We ran r2SCAN+U on RbFeSi2O6 (space group P1) and found that its largest local moment is 3.75 Bohr magnetons, its Js is 0.00 T and its magnetic energy difference ΔE = E_other − EFM (lowest-energy other order) is -107 meV per magnetic atom.
When Fe3As (space group Pm-3m) is calculated with r²SCAN, the largest local moment is 2.92 Bohr magnetons, the Js is 1.97 T, the Fermi-level spin polarization magnitude is 20 % and the magnetic energy difference ΔE = E_other − EFM (lowest-energy other order) is 120 meV per magnetic atom.
When Sc2Fe2C3 (space group C2/m) is calculated with r²SCAN, the largest local moment is 1.52 Bohr magnetons, the Js is 0.00 T, the Fermi-level spin polarization magnitude is 0.0 % and the magnetic energy difference ΔE = E_other − EFM (lowest-energy other order) is -65 meV per magnetic atom.
When ferric antimonate (space group Pmn21) is calculated with r2SCAN+U, the largest local moment is 3.84 Bohr magnetons, the Js is 0.00 T and the magnetic energy difference ΔE = E_other − EFM (lowest-energy other order) is -197.1 meV per magnetic atom.
When elpasolite K2NaCrF6 is calculated with PBE, the largest local moment is 2.37 Bohr magnetons, the Js is 0.00 T and the magnetic energy difference ΔE = E_other − EFM (lowest-energy other order) is 0.0 meV per magnetic atom.
We ran r2SCAN+U on CsCoO2 (space group Fdd2) and found that its largest local moment is 2.70 Bohr magnetons, its Js is 0.00 T and its magnetic energy difference ΔE = E_other − EFM (lowest-energy other order) is -293 meV per magnetic atom. In experiments on CsCoO2 (Cmce), the ordered moment is 2.628 μB (for Co, 300 K, neutron powder diffraction).
When Cs2NiVCl6 (space group I4/mmm) is calculated with PBE, the largest local moment is 2.06 Bohr magnetons, the Js is 0.00 T, the Fermi-level spin polarization magnitude is 0.0 % and the magnetic energy difference ΔE = E_other − EFM (lowest-energy other order) is -0.4 meV per magnetic atom.
When KFeO3 (space group Pm-3m) is calculated with r²SCAN, the largest local moment is 2.86 Bohr magnetons, the Js is 0.92 T, the Fermi-level spin polarization magnitude is 50 % and the magnetic energy difference ΔE = E_other − EFM (lowest-energy other order) is 144.3 meV per magnetic atom.
We ran r2SCAN+rVV10 on gadolinium tritelluride (space group Cmcm) and found that its largest local moment is 7.07 Bohr magnetons, its Js is 0.00 T, its Fermi-level spin polarization magnitude is 0.0 % and its magnetic energy difference ΔE = E_other − EFM (lowest-energy other order) is -4 meV per magnetic atom.
When Ac3CmSb4 (space group I4/mmm) is calculated with r²SCAN, the largest local moment is 6.94 Bohr magnetons, the Js is 0.00 T, the Fermi-level spin polarization magnitude is 0.0 % and the magnetic energy difference ΔE = E_other − EFM (lowest-energy other order) is -5 meV per magnetic atom.
We ran r²SCAN on CaMn2As2 (space group I4/mmm) and found that its largest local moment is 3.81 Bohr magnetons, its Js is 0.00 T and its magnetic energy difference ΔE = E_other − EFM (lowest-energy other order) is -392.8 meV per magnetic atom.
When PdRhF6 (space group R-3) is calculated with r²SCAN, the largest local moment is 0.71 Bohr magnetons, the Js is 0.00 T and the magnetic energy difference ΔE = E_other − EFM (lowest-energy other order) is -4 meV per magnetic atom.
We ran r2SCAN+U on CrOsO4 (space group P21/c) and found that its largest local moment is 2.35 Bohr magnetons, its Js is 0.00 T and its Fermi-level spin polarization magnitude is 0.0 %.
We ran PBE on Na2Fe3Cl8 (space group R3m) and found that its largest local moment is 3.46 Bohr magnetons, its Js is 0.00 T and its magnetic energy difference ΔE = E_other − EFM (lowest-energy other order) is -3 meV per magnetic atom.
We ran r2SCAN+rVV10 on RbGd2AgS4 (space group Cmcm) and found that its largest local moment is 6.96 Bohr magnetons, its Js is 0.00 T and its magnetic energy difference ΔE = E_other − EFM (lowest-energy other order) is -4 meV per magnetic atom.
When SrLaMnO4 (space group Cmmm) is calculated with r2SCAN+U+rVV10 (remark: the magnetic order is undecided), the largest local moment is 3.62 Bohr magnetons, the Js is 0.49 T, the Fermi-level spin polarization magnitude is 100 % and the magnetic energy difference ΔE = E_other − EFM (lowest-energy other order) is 0.0 meV per magnetic atom. Experimentally, SrLaMnO4 (alloy, I4/mmm) has an ordered moment of 3.3 μB (for Mn, powder neutron diffraction).
We ran r2SCAN+U on Au2V2F15 (space group P-1) and found that its largest local moment is 0.49 Bohr magnetons, its Js is 0.00 T and its magnetic energy difference ΔE = E_other − EFM (lowest-energy other order) is -21 meV per magnetic atom.
When NpRu2Si (space group Fm-3m) is calculated with r²SCAN, the largest local moment is 3.05 Bohr magnetons, the Js is 0.55 T, the Fermi-level spin polarization magnitude is 68 % and the magnetic energy difference ΔE = E_other − EFM (lowest-energy other order) is 126 meV per magnetic atom.
We ran r²SCAN on Li7Mn4N8 (space group P3m1) (remark: the magnetic order is undecided) and found that its largest local moment is 2.65 Bohr magnetons, its Js is 0.80 T, its Fermi-level spin polarization magnitude is 100 % and its magnetic energy difference ΔE = E_other − EFM (lowest-energy other order) is 3 meV per magnetic atom.
We ran r2SCAN+U on Tl2AgFeF6 (space group P4/m) and found that its largest local moment is 4.01 Bohr magnetons, its Js is 0.00 T and its magnetic energy difference ΔE = E_other − EFM (lowest-energy other order) is -42 meV per magnetic atom.
We ran r²SCAN on double perovskite Sr2CoIrO6 (space group I4/m) and found that its largest local moment is 2.80 Bohr magnetons, its Js is 0.58 T, its Fermi-level spin polarization magnitude is 100 % and its magnetic energy difference ΔE = E_other − EFM (lowest-energy other order) is 37.5 meV per magnetic atom.
We ran r²SCAN on BiW3O9 (space group P6/mmm) and found that its largest local moment is 0.14 Bohr magnetons, its Js is 0.06 T, its Fermi-level spin polarization magnitude is 70 % and its magnetic energy difference ΔE = E_other − EFM (lowest-energy other order) is 11 meV per magnetic atom.
We ran r2SCAN+U+rVV10 on KMoCl3 (space group C2/m) and found that its largest local moment is 2.77 Bohr magnetons and its Js is 0.00 T.
When Mn2MoO4 (space group Fd-3m) is calculated with r2SCAN+U, the largest local moment is 4.21 Bohr magnetons, the Js is 1.10 T and the magnetic energy difference ΔE = E_other − EFM (lowest-energy other order) is -69 meV per magnetic atom.